DFT results

spinel magnesium gallium oxide, at 1.5 GPa by PBE => mean atomic volume 10.9 A^3/atom
indium gallium yttrium telluride (In2GaYTe6) [P-6m2] by MACE-MPA-0 (machine-learned potential) => mean atomic volume 35.7 A^3/atom
zinc-blende aluminium arsenide by PET-MAD-S 1.6 (machine-learned potential) => mean atomic volume 22.9 A^3/atom [experiment: volume 22.67 Å³/atom (diffraction)]
GeSc2Te4 [Cmme] by PBEsol => mean atomic volume 28.0 A^3/atom
SnSi5C6 [P3m1] by PET-MAD-S 1.6 (machine-learned potential) => mean atomic volume 11.3 A^3/atom
Cd3S2Se [P3m1], -3% biaxial strain in the (10-10) plane by PBEsol => mean atomic volume 25.0 A^3/atom
BaS2 [Cmmm] by SevenNet-l3i5+D3(BJ) (machine-learned potential) (remark: doubtful: it relaxed to a cell whose proportions differ from the given one's by over 8%) => mean atomic volume 26.6 A^3/atom [experiment: BaS2 (C2/c): volume 29.04 Å³/atom (diffraction)]
intermetallic RuCuAl2 [Cmmm] by LDA => mean atomic volume 15.3 A^3/atom
Ga4Al2N3As3 [P3m1], -1% biaxial strain in the (0001) plane by LDA => mean atomic volume 15.8 A^3/atom
intermetallic Al2Cu [P-3m1], +1.5% biaxial strain in the (11-20) plane by PBEsol => mean atomic volume 14.6 A^3/atom [experiment: unstrained Al2Cu (I4/mcm): volume 14.96 Å³/atom (diffraction)]
Sc2InGaO6 [P-3m1], -0.8% biaxial strain in the (0001) plane by MACE-MPA-0+D3(BJ) (machine-learned potential) => mean atomic volume 12.2 A^3/atom
TiSi2 (titanium disilicide) [Immm] by PET-OMat-S (machine-learned potential) => mean atomic volume 14.2 A^3/atom [experiment: TiSi2 (Fddd): volume 14.14 Å³/atom (diffraction)]
body-centered cubic columbium, -0.75% biaxial strain in the (001) plane by EAM (force field) => mean atomic volume 18.0 A^3/atom [experiment: unstrained Nb (Im-3m): volume 18.07 Å³/atom (diffraction)]
TiHfCN [P4/mmm], +1% biaxial strain in the (001) plane by optB88-vdW => mean atomic volume 11.1 A^3/atom
Chevrel-phase NaMo6Se8, -2.4% biaxial strain in the (0001) plane by PET-MAD-S 1.6 (machine-learned potential) => mean atomic volume 20.7 A^3/atom [experiment: unstrained NaMo6Se8 (R-3): volume 20.66 Å³/atom (300 K, diffraction)]
rubidium niobium selenide (Rb3NbSe4) [I-42m] by PBE => mean atomic volume 46.7 A^3/atom
CdP2 (cadmium diphosphide) [I4122] by PBEsol => mean atomic volume 21.7 A^3/atom [experiment: CdP2 (Pna21): volume 23.07 Å³/atom (diffraction)]
CdHg2Se3 [Cm] by PBEsol+D3 => mean atomic volume 28.1 A^3/atom
GeSi7 [I-42m] by PBE => mean atomic volume 20.8 A^3/atom
ilmenite-type calcium metastannate by PBE+D3(BJ) => mean atomic volume 13.7 A^3/atom [experiment: volume 13.29 Å³/atom (diffraction)]
intermetallic CuTaCo2 [P4/mmm] by PBE => mean atomic volume 12.7 A^3/atom
h-boron nitride, +3% biaxial strain in the (0001) plane by r²SCAN+rVV10 => mean atomic volume 9.4 A^3/atom [experiment: unstrained BN (P63/mmc): volume 9.04 Å³/atom (diffraction)]
W7Re [C2/m] by r²SCAN => mean atomic volume 15.8 A^3/atom
vanadium aluminum carbide (V3AlC2) [P63/mmc] by MACE-MPA-0 (machine-learned potential) => mean atomic volume 10.9 A^3/atom